Simulation summary

## zircon-type yttrium orthovanadate
r2SCAN+U results
net magnetic moment: 0.0 μB per atom

## zirconium diselenide (ZrSe2) [Fd-3m]
HSE06 results
volume: 27 Å³ per atom

## CsGaTe2 [C2/c]
r2SCAN results
volume: 40 Å³ per atom
observed: volume 38.40 Å³/atom (diffraction)

## LiZn2Be2AlS6(320) [Pna21]
r2SCAN results
surface energy: 0.5 J/m²

## NaGeSi2As3 [P63/m]
HSE06 results
calculated least direct gap: 1.75 eV

## Y4ON3 [I4/mmm]
r2SCAN results
volume: 14 Å³ per atom

## carbon (C) [Immm], (001) face
r2SCAN+rVV10 results
surface energy: 0.1 J/m²
observed: C (graphite, P63/mmc): mean surface energy 0.11 J/m² (powder)

## NaSr4AuS4 [Cmcm]
r2SCAN results
net magnetic moment: 0.0 μB per atom

## FeNiPt [Pnma], neutral Fe vacancy, Fe-rich
r2SCAN results
formation energy: 2.1 eV

## Al2Ge3O9 [P-1], carriers: electrons
HSE06 with spin-orbit coupling where it matters, over all directions results
mean electron effective mass: 0.35 electron masses

## ScMoGaGe3(11-2) [C2]
r2SCAN results
surface energy: 1.2 J/m²

## ZnBe3Se4 [Cm], treated as non-magnetic
r2SCANh results
calculated least direct gap: 3.59 eV
density: 4.59 g/cm³

## MnTi3O8 [P-4m2]
r2SCAN results
formation energy: -3.0 eV per atom

## AlSb3 [P63mc]
r2SCAN+rVV10 results
density: 4.15 g/cm³
energy above competing phases: 184 meV/atom
cohesive energy: 2.97 eV/atom

## Ag3Hg2Zn2(105) [I4/mmm]
r2SCAN results
surface energy: 0.7 J/m²

## GaAlSe3 [Pnma]
r2SCAN+rVV10 results
shear modulus: 22 GPa
Young's modulus: 57 GPa